Calculated properties

chalcopyrite copper gallium disulfide, initial space group Cc / r²SCAN / volume per atom: 18.8 Å³ per atom; vs experiment: volume 18.72 Å³/atom (diffraction)
TiCrAlC (P-3m1), +1% biaxial strain parallel to (0001) / PET-MAD-S 1.6 (machine-learned potential) / volume per atom: 12.5 Å³ per atom
K4CdAs2 (R-3m) / r²SCAN / volume per atom: 38.4 Å³ per atom; vs experiment: volume 38.42 Å³/atom (diffraction)
Hf4ZrC5 (R-3m) / PET-OMAD-S (machine-learned potential) / Voigt–Reuss–Hill shear modulus: 156.8 GPa / E_Hill: 381.6 GPa / C11: 424.9 GPa / C12: 110.5 GPa / C13: 137.9 GPa / C33: 396.2 GPa
Hf3TiS8 (P2/m) / PBE+D3(BJ) / enthalpy of formation: -1.61 eV/atom
SrIn2As2 (P6_3/mmc), -2.4% uniaxial strain parallel to [11-20] / r²SCAN (remark: without LO-TO splitting) / highest-frequency Γ mode without LO–TO splitting: 213 cm^-1
Fe3Ga (P6_3/mmc), in the Ru3Ga lattice / GGA-PBE / computed energy gap: 0.00 eV
SrAl2HfO6 (R32), under 16 GPa pressure / LDA / average electron effective mass: 0.88 mₑ